formula & space group & system & method & remark & result & experiment \\
\hline
S₆Se₂SnW₃ & Pm & +2% biaxial strain parallel to (001) & rev-vdW-DF2 & - & calculated bandgap 0.00 eV & - \\
Ba₂O₆PbZr & P4/mmm & - & LDA & - & bulk modulus B0 154 GPa & - \\
GeHfO₄ & P2₁ & - & r2SCAN & - & calculated Eg^dir 4.690 eV & - \\
N₈Pb₃Si₃ & Pm & - & PET-OMat-S (machine-learned potential) & - & lowest q = 0 optical phonon frequency ν_opt (minus sign if imaginary) -55.00 cm⁻¹ & - \\
TaVN2 & P-6m2 & -2.4% biaxial strain in the (10-10) plane & PBEsol & - & D(E) averaged from about 0.2 eV below to about 0.2 eV above EF 0.108 states/eV per atom & - \\
corundum-type Ga₂O₃ & - & -1% biaxial strain parallel to (0001) & PBEsol & without LO-TO splitting & highest-frequency Γ mode without LO–TO splitting 683 cm⁻¹ & Ga2O3 (corundum, R-3c): highest zone-centre phonon = 686.7 cm⁻¹ (film, Raman scattering) \\
BaCa2Sn3O9 & P4/mmm & - & vdW-DF-cx & - & effective mass of electrons 0.19 m_e & - \\
TaWS2Se2 & P3m1 & - & PBE+D3(BJ) & - & D(E) averaged from about 0.2 eV below to about 0.2 eV above EF 0.431 states/eV per atom & - \\
CuInTe₂ & C2/m & +1% biaxial strain parallel to (100) & PBE+D4 & - & mean atomic volume 24.7 Å^3/atom & unstrained CuInTe2 (I-42d): volume = 29.33 Å³/atom (diffraction) \\
Ba₂LaNbO₆ & Amm2 & external pressure of 7.5 GPa & PBEsol & - & mean atomic volume 15.9 Å^3/atom & Ba2LaNbO6 (C2/m) at ambient pressure: volume = 16.10 Å³/atom (diffraction) \\
AsIn₂Sb & C222 & - & PBEsol & - & mean atomic volume 25.1 Å^3/atom & - \\
GeO₈SiSn₂ & Pmmm & +0.5% biaxial strain parallel to (001) & PBEsol & - & effective mass of electrons 0.21 m_e & - \\
Hf₂N₄RuTi & Pmmm & external pressure of 4 GPa & PET-OMat-S (machine-learned potential) & - & mean atomic volume 10.6 Å^3/atom & - \\
BaMn₂O₆Sn & P4/mmm & external pressure of 6 GPa & PBEsol & - & magnetic moment per atom 0.59 μB per atom & - \\
AlAs₃Ga₂ & P3m1 & -0.75% biaxial strain parallel to (0001) & GFN1-xTB (tight binding) & - & mean atomic volume 23.0 Å^3/atom & - \\
Co₈Ta₃Ti & P3m1 & +0.75% uniaxial strain parallel to [0001] & EAM (force field) & - & mean atomic volume 13.1 Å^3/atom & - \\
La₂O₂Te & I4/mmm & - & PBE & - & cell length a 4.136 Å; lattice parameter c 13.19 Å; density 6.437 g/cc; ⟨dNN⟩ 2.632 Å & a = 4.12, c = 13.1 Å (tetragonal) \\
EuSrS2 & P4/mmm & - & PBE+U & - & maximum atom-resolved spin moment 6.727 μB & - \\
Al₅CuNi₄ & P4/m & - & TPSS & - & mean atomic volume 12.0 Å^3/atom & - \\
HfLi₈O₆ & R-3 & -1% biaxial strain parallel to (0001) & PBE & - & out-of-plane strain ε⊥ for the (0001) orientation 0.603 % & - \\
MnSb₂Si & P3m1 & +3% biaxial strain parallel to (0001) & LDA & - & cell length a 4.070 Å; lattice parameter c 7.335 Å; density 5.153 g/cc; ⟨dNN⟩ 2.566 Å; shortest Mn–X distance (X in the first shell) 2.556 Å; longest Mn–X distance (X = first-shell neighbor) 2.564 Å & - \\
Br₂Sn & P-3m1 & - & LDA & - & mean atomic volume 31.4 Å^3/atom & - \\
KMgN₂Y & P-4m2 & external pressure of 3 GPa & PBEsol & - & cell length a 4.053 Å; lattice parameter c 6.027 Å; density 3.024 g/cc; ⟨dNN⟩ 2.358 Å; shortest Mg–X distance (X in the first shell) 2.214 Å; longest Mg–X distance (X = first-shell neighbor) 2.214 Å & - \\
In₂S₆Zn₃ & P3m1 & +3.6% biaxial strain parallel to (0001) & LDA & - & strain-induced change in total energy 18.54 meV/atom; average in-plane stress (tensile positive) 3.884 GPa & - \\